| formula | space group | system | theory | remark | volume per atom [Å³/atom] | measured |
|---|---|---|---|---|---|---|
| YGa2 | P6/mmm | - | MACE-MPA-0 (machine-learned potential) | - | 21 | volume = 21.05 Å³/atom (diffraction) |
| C19H14F6N2 | P-1 | at 1.5 GPa | rVV10 | doubtful: the cell isn't fully relaxed | 9 | C19H14F6N2 (P-1) at ambient pressure: volume = 10.38 Å³/atom (90 K, diffraction) |
| ErSc2Ga4 | I4/mmm | - | PBEsol | - | 19 | - |
| Ba3Al2GeSi | Imm2 | - | PET-OMat-S (machine-learned potential) | - | 32 | - |
| C13H11Br2N2Sb | Cm | at 8 GPa | PET-MAD-S 1.6 (machine-learned potential) | - | 9 | C13H11Br2N2Sb (Cm) at ambient pressure: volume = 12.23 Å³/atom (120 K, diffraction) |
| CaZnSiGeN4 | I-4 | +2% biaxial strain in the (001) plane | HSE06 | - | 12 | - |
| Ta2N | P-31m | -2.4% uniaxial strain along [1-100] | r2SCAN | - | 13 | - |
| Nb2Pd3Ag | P4mm | - | SevenNet-0 (machine-learned potential) | - | 17 | - |
| ZrTaAg8 | Cmmm | - | PBEsol | - | 17 | - |
| KMnOSe | P4/nmm | - | PET-OMat-S (machine-learned potential) | not the ground state | 24 | - |
| Ba4SnGe3O12 | P1 | +2% biaxial strain in the (001) plane | r2SCAN | - | 18 | - |
| NbPdSi | Pnma | -1% uniaxial strain along [100] | PET-MAD-S 1.6 (machine-learned potential) | - | 15 | - |
| Pb2LaTaO6 | C2/m | - | PBEsol | - | 15 | - |
| LiS | P63/mmc | +4.5% biaxial strain in the (0001) plane | PET-OMat-S (machine-learned potential) | - | 18 | - |
| tetragonal LaVO4 | I41/amd | - | MACE-MPA-0 (machine-learned potential) | - | 16 | LaVO4 (P21/c): volume = 13.90 Å³/atom (293 K, diffraction) |
| Sr6AsP2At3 | C2/m | C2/m order with 33% unlike pairs | r2SCAN | - | 37 | - |
| Ni4SnSb | P4mm | - | r2SCAN | - | 14 | - |
| MgCd4S3Te2 | R3m | -3% uniaxial strain along [0001] | HSE06 | - | 28 | - |
| Mg2Sn5S5Se2 | R3m | -1.6% biaxial strain in the (10-10) plane | r2SCAN | - | 23 | - |
| ZrRhPdPt | Pmmm | - | PET-OMat-S (machine-learned potential) | - | 16 | - |
| Mo2OsTe4 | P-1 | - | HSE06 | - | 26 | - |
| LaAg2O4 | I41/a | - | PBEsol | - | 13 | - |
| Sc2SbPO6 | R3m | - | WC | - | 14 | - |
| Ni2Cu | P-3m1 | +0.75% biaxial strain in the (0001) plane | PBEsol | - | 11 | - |
| GaB2N2P | P3m1 | - | BEEF-vdW | - | 10 | - |
| CsNa2SbSe4 | I-42m | -0.8% uniaxial strain along [100] | r2SCAN | - | 34 | - |
| PtPdSi2 | P21/m | +2.4% biaxial strain in the (010) plane | r2SCAN | - | 15 | - |
| Mn5AlSi4 | P4/mmm | - | PET-OMat-S (machine-learned potential) | doubtful: it relaxed to a cell whose proportions differ from the given one's by over 8% | 11 | - |
| Y2CuO4 | I4/mmm | - | MACE-MPA-0 (machine-learned potential) | - | 13 | - |
| hcp Hf | - | - | PBEsol | - | 22 | volume = 22.35 Å³/atom (diffraction) |
| full-Heusler TiRu2Si | - | - | PBEsol | - | 13 | - |
| Pb2CdSnTe4 | R3m | - | HSE06 | - | 32 | - |